First-principles data

## sulvanite-type TaCu₃Te₄
PET-OMAD-S (machine-learned potential) results
shear modulus (VRH average): 18.87 GPa
E_Hill: 47.53 GPa
C11: 57.61 GPa
C12: 20.64 GPa
C44: 19.12 GPa
polycrystalline Poisson's ratio ν (Hill average): 0.260

## padmaite (BiPdSe)
PET-OMAD-S (machine-learned potential) results
shear modulus (VRH average): 30.38 GPa
E_Hill: 81.86 GPa
C11: 136.2 GPa
C12: 65.70 GPa
C44: 27.52 GPa
polycrystalline Poisson's ratio ν (Hill average): 0.347

## Ga₂AsN (space group P4̄m2)
PET-OMAD-S (machine-learned potential) results
shear modulus (VRH average): 61.75 GPa
E_Hill: 154.6 GPa
highest Gamma-point phonon wavenumber of the calculated cell: 470.5 cm-1
E_mix (ref. GaAs and GaN, both F4̄3m): 294.1 meV per atom
polycrystalline Poisson's ratio ν (Hill average): 0.252
longitudinal wave velocity of the polycrystalline aggregate: 5.679 km s⁻¹

## Sr₂NH (space group R3̄m)
DFT (PBEsol) results
shear modulus (VRH average): 31.53 GPa
E_Hill: 76.48 GPa
C11: 107.9 GPa
C12: 26.72 GPa
C13: 20.09 GPa

## rock-salt KF
DFT (PBE) results
shear modulus (VRH average): 16.95 GPa
E_Hill: 42.79 GPa
C11: 61.51 GPa
C12: 14.25 GPa
C44: 13.54 GPa
highest Gamma-point phonon wavenumber of the calculated cell: 195.5 cm-1
experiment: shear modulus 16.41 GPa (rock salt, 300 K, Hill average of single-crystal constants, ultrasonic pulse), Young's modulus 41 GPa, C11 65.6 GPa (NaCl type, single crystal, 298 K), C12 14.6 GPa (single crystal, 300 K), C44 12.32 GPa (cubic, single crystal, 295 K)

## antifluorite Mg₂Ge
DFT (PBEsol) results
shear modulus (VRH average): 43.65 GPa
E_Hill: 102.9 GPa
C11: 113.7 GPa
C12: 23.22 GPa
C44: 42.64 GPa
highest Gamma-point phonon wavenumber of the calculated cell: 327.5 cm-1
experiment: shear modulus 46.8 GPa (Voigt average from measured stiffnesses), C11 117.9 GPa (sound velocities), C12 23 GPa (single crystal, 298 K, adiabatic), C44 46.5 GPa (sound velocities)

## chalcopyrite AlAgS₂ (space group I4̄2d)
DFT (PBEsol) results
shear modulus (VRH average): 21.16 GPa
E_Hill: 57.99 GPa
C11: 95.50 GPa
C12: 66.19 GPa
C13: 65.10 GPa

## ordered Mg₀.₅Zn₀.₅S (space group P4̄m2)
DFT (PBEsol) results
shear modulus (VRH average): 24.25 GPa
E_Hill: 65.00 GPa
highest Gamma-point phonon wavenumber of the calculated cell: 355.8 cm-1
E_mix (ref. ZnS and MgS, both F4̄3m): 14.82 meV per atom
polycrystalline Poisson's ratio ν (Hill average): 0.340
longitudinal wave velocity of the polycrystalline aggregate: 5.720 km s⁻¹

## Cd4SeS3 (space group Cm)
DFT (PBEsol) results
shear modulus (VRH average): 16.44 GPa
E_Hill: 45.11 GPa
highest Gamma-point phonon wavenumber of the calculated cell: 288.4 cm-1
E_mix (ref. CdSe and CdS, both P63mc): 5.143 meV per atom
polycrystalline Poisson's ratio ν (Hill average): 0.372
longitudinal wave velocity of the polycrystalline aggregate: 3.996 km s⁻¹

## ZrSiSe (space group P4/nmm)
PET-OMAD-S (machine-learned potential) results
shear modulus (VRH average): 72.06 GPa
E_Hill: 177.0 GPa
C11: 201.9 GPa
C12: 76.13 GPa
C13: 71.71 GPa
C33: 146.8 GPa

## hexagonal close-packed Ru, pressurized to 6 GPa
PET-OMAD-S (machine-learned potential) results
shear modulus (VRH average): 204.1 GPa
E_Hill: 512.7 GPa
C11: 622.8 GPa
C12: 189.7 GPa
C13: 212.5 GPa
C33: 681.8 GPa
experiment: Ru (P63/mmc) at ambient pressure: shear modulus 172 GPa, Young's modulus 431.49 GPa (polycrystal, 298 K); Ru (hcp, P63/mmc) at ambient pressure: C11 562.6 GPa, C33 624.2 GPa (single crystal, 298 K); Ru (hexagonal, P63/mmc) at ambient pressure: C12 187.4 GPa (single crystal, 293 K, ultrasonic), C13 167.4 GPa (single crystal, 293 K, ultrasonic)

## WNbGeSi3 (space group P4mm)
PET-OMat-S (machine-learned potential) results
shear modulus (VRH average): 127.8 GPa
E_Hill: 309.2 GPa
C11: 282.0 GPa
C12: 140.2 GPa
C13: 94.60 GPa
C33: 376.8 GPa

## NbO (space group Pm3̄m), pressurized to 3 GPa
PET-OMAD-S (machine-learned potential) results
shear modulus (VRH average): 121.2 GPa
E_Hill: 313.2 GPa
C11: 503.9 GPa
C12: 123.8 GPa
C44: 89.01 GPa
polycrystalline Poisson's ratio ν (Hill average): 0.292

## Ag₂Na (space group Fd3̄m)
PET-OMAD-S (machine-learned potential) results
shear modulus (VRH average): 23.56 GPa
E_Hill: 61.90 GPa
C11: 78.23 GPa
C12: 43.85 GPa
C44: 29.11 GPa
polycrystalline Poisson's ratio ν (Hill average): 0.314

## chalcopyrite InAgS₂ (space group I4̄2d)
PET-OMAD-S (machine-learned potential) results
shear modulus (VRH average): 15.30 GPa
E_Hill: 42.33 GPa
C11: 73.15 GPa
C12: 55.74 GPa
C13: 54.72 GPa
C33: 69.30 GPa

## NbTaVC₃ (space group I4mm)
MACE-MPA-0 (machine-learned potential) results
shear modulus (VRH average): 190.9 GPa
E_Hill: 477.1 GPa
C11: 585.8 GPa
C12: 254.1 GPa
C13: 141.8 GPa
C33: 612.7 GPa